Simulation summary

Calculations on Zn2MnSnO6 in R3 with r2SCAN+U+rVV10 yield a V/N of 10.5 Å^3/atom.

Calculations on HfRu2Te6 in R-3m with r2SCAN+rVV10 yield a V/N of 27.5 Å^3/atom.

Calculations on AuInMoS4 in P-3 with r2SCAN+rVV10 yield a D_calc of 5.18 g/cm^3, an E_compound − E_competing phases of 95 meV/atom and a cohesive energy Ec of 4.16 eV atom⁻¹.

With DFT (r2SCAN), we obtain for Ni3Pt4 in Immm an enthalpy of formation of -0.11 eV atom⁻¹.

Calculations on CoPd17Ge3Si6 in Amm2 with DFT (r2SCAN) yield an enthalpy of formation of -0.56 eV atom⁻¹.

With derived from a Pourbaix diagram (r2SCAN+U, with tabulated energies of ions and oxides), we obtain for Cd2Mn3O8 in C2/m a worst-case Pourbaix instability ΔG_pbx normalised per manganese atom (pH = 14, E = 0.6 to 1.5 V) of 0.33 eV.

Calculations on YMn2SnSi in I4mm with DFT (r2SCAN) yield a compression modulus of 77 GPa.

With DFT (r2SCAN), we obtain for the (100) surface of PdGeO4 in Cmmm a surface energy of 1.19 J/m^2.

With DFT (r2SCAN), we obtain for AuScGeO5 in P-1 a V/N of 13.3 Å^3/atom.

With r2SCAN+rVV10, we obtain for K2Ag4Te2Se in C2/m a total magnetic moment per atom of 0.00 μ_B/atom.

With r2SCAN+U+rVV10, we obtain for FeTiSnO6 in Cm a total magnetic moment per atom of 0.00 μ_B/atom.

With DFT (r2SCAN), we obtain for YAlO3 in Pnma a shear elastic modulus of 125 GPa and an E of 314 GPa.

With DFT (r2SCAN), we obtain for FePdAs in P2_1/m a shear elastic modulus of 32 GPa and an E of 89 GPa.

Experiment gives Na2W4O13 (P-1) a band gap of 3.1 eV. With G0W0 with spin-orbit coupling, we obtain for sodium tetratungstate in C2/m a computed band gap of 2.70 eV.

Calculations on SrCaRuH6 in F-43m with DFT (r2SCAN) yield a shear elastic modulus of 38 GPa and an E of 92 GPa.

Calculations on Ti4Cr2AlC5 in P63/mmc with DFT (r2SCAN) yield an enthalpy of formation of -0.70 eV atom⁻¹.

Calculations on NiAs-type magnesium selenide in P6_3/mmc with r2SCAN+rVV10 yield a V/N of 21.2 Å^3/atom.

With DFT (r2SCAN), we obtain for Na2SnIrO6 in P21/c a shear elastic modulus of 83 GPa and an E of 209 GPa.

Calculations on GdRuO4 in Pca2_1 with hybrid DFT (HSE06) yield a maximum magnetic moment on an individual atom of 6.85 μ_B, a μ0M of 0.00 T and an energy of the lowest non-ferromagnetic order relative to the ferromagnetic state of -52 meV per magnetic atom.

With DFT (r2SCAN), we obtain for a (110)-oriented GeSe2S surface in Pna2_1 a surface energy of 0.37 J/m^2.

With DFT (r2SCAN), we obtain for MgNiO3 in R-3 a shear elastic modulus of 102 GPa and an E of 258 GPa.

With DFT (r2SCAN), we obtain for Mn3InAl5 in Cmcm an enthalpy of formation of -0.05 eV atom⁻¹.

Calculations on GeSi2P4 in C2/m with r2SCAN+rVV10 yield a D_calc of 2.74 g/cm^3, an E_compound − E_competing phases of 64 meV/atom and a cohesive energy Ec of 4.07 eV atom⁻¹.

With hybrid DFT (HSE06), we obtain for FeMoO3 in C2/m a maximum magnetic moment on an individual atom of 3.37 μ_B, a μ0M of 0.40 T and an energy of the lowest non-ferromagnetic order relative to the ferromagnetic state of -110 meV per magnetic atom.

Calculations on hafnium oxynitrate in P-1 with r2SCAN+rVV10 yield a V/N of 11.7 Å^3/atom.

With r2SCAN+rVV10, we obtain for CBi in P21/c a V/N of 21.9 Å^3/atom.

With r2SCAN+rVV10, we obtain for Ni2WO5 in P-1 a D_calc of 7.69 g/cm^3, an E_compound − E_competing phases of 28 meV/atom and a cohesive energy Ec of 5.86 eV atom⁻¹.

In experiments on HfCo (Pm-3m), the formation enthalpy is -95 kJ/mol (experimental value quoted from Guo and Kleppa). With DFT (r2SCAN), we obtain for CsCl-type HfCo an enthalpy of formation of -0.41 eV atom⁻¹.

Calculations on Ti6Cr6Ge5Sb in P-62m with DFT (r2SCAN) yield a total magnetic moment per atom of 0.60 μ_B/atom.

Measurements on ThAs (Fm-3m) find a bulk modulus of 118 GPa (high-pressure X-ray diffraction). Calculations on thorium monoarsenide in Fm-3m with r2SCAN+rVV10 yield a compression modulus of 109 GPa.

Calculations on ordered FeGe0.2Si0.8 in P-3m1 with PBEsol+DMFT at 600 K with a fixed double counting yield a magnetic-ion PDOS normalized to the total DOS at the poorer DMFT gap edge (0 when the gap is absent or determined by a wide band) of 0.00 %.

Calculations on Ca2NiAs2 in C2/m (NM calculation) with DFT (r2SCAN) yield a V/N of 20.9 Å^3/atom.